DFT results

Q: What does PBEsol give for Fe2CoPtNi4 in Pmm2, No. 25 (+4.5% uniaxial strain along [010], other dimensions held)?
A: The mean density of states in a window of roughly ±0.2 eV centred on EF is 0.695 states/eV per atom, the spin polarization P close to the Fermi level is -53.06 %, the largest single-site spin moment (m_max) is 2.935 μ_B, the strain energy is 21.75 meV/atom and the stress along the uniaxial loading direction (positive for tension) is 13.46 GPa.

Q: What does MACE-MPA-0 (machine-learned potential) give for BiAlO3 in R3m, No. 160?
A: The V/N is 11.7 Å3/atom.

Experiment gives Mn3P2O8 (P21/c) a volume of 12.00 Å³/atom (diffraction).
Task: estimate the PBE+U result for Mn3P2O8 in P21/c.
Answer: V/N 12.6 Å3/atom

Q: What does MACE-MPA-0 (machine-learned potential) give for Ba2NbSnO6 in P4/mmm?
A: The V/N is 14.8 Å3/atom.

Q: What does PBEsol give for CSiO4 in P-3m1?
A: The enthalpy of formation is -1.49 eV per atom.

Task: estimate the PBE result for Al2TaNbN4O2 in P1, No. 1 (+2% biaxial strain in the (001) plane).
Answer: V/N 16.9 Å3/atom

Measurements on YTaO4 (C2/c) find a band gap of 5.0 eV (transmittance).
Q: What does PBE give for M-yttrium tantalate?
A: The calculated electronic band gap is 4.15 eV.

Task: estimate the r2SCAN result for FeCo2NiSi8 in P4/mmm (at 4 GPa).
Answer: mean density of states in a window of roughly ±0.4 eV centred on EF 0.345 states/eV per atom

Task: estimate the PBE result for MgZn2O3 in Cmc2_1, No. 36 (+0.8% uniaxial strain along [010]).
Answer: longest Mg–neighbour distance in the first coordination sphere 1.997 Å and mean lateral strain ε_lat -0.276 %

Q: What does r2SCAN+rVV10 give for ScBN2 in P-3m1 (on the lattice of AlBN2) (remark: doubtful)?
A: The mean density of states in a window of roughly ±0.2 eV centred on EF is 0.500 states/eV per atom.

Task: estimate the PBEsol result for TiMo3Co8 in P-4m2, No. 115.
Answer: V/N 11.7 Å3/atom

Q: What does SCAN give for Na3ScF6 in Fm-3m (remark: doubtful)?
A: The harmonic mean of the directional hole effective masses is 3.559 m_e.

Q: What does r2SCAN give for AlZr2NbO8 in I-4 (-1% uniaxial strain along [001])?
A: The calculated Eg (direct) is 3.559 eV.

Q: What does PBEsol give for Pb3SnRu2O9 in P4/mmm, No. 123 (+1% biaxial strain in the (100) plane)?
A: The mean density of states in a window of roughly ±0.4 eV centred on EF is 0.382 states/eV per atom, the spin polarization P close to the Fermi level is -16.47 %, the largest single-site spin moment (m_max) is 0.961 μ_B, the strain energy is 2.665 meV/atom and the mean in-plane stress (negative in compression) is 3.260 GPa.

Task: estimate the MACE-MPA-0 (machine-learned potential) result for CoPdNi2Si8 in Cm, No. 8 (-0.8% biaxial strain in the (001) plane).
Answer: V/N 13.9 Å3/atom

Task: estimate the MEAM (force field) result for CoCu in P-6m2, No. 187 (+1.6% uniaxial strain along [11-20]).
Answer: V/N 11.7 Å3/atom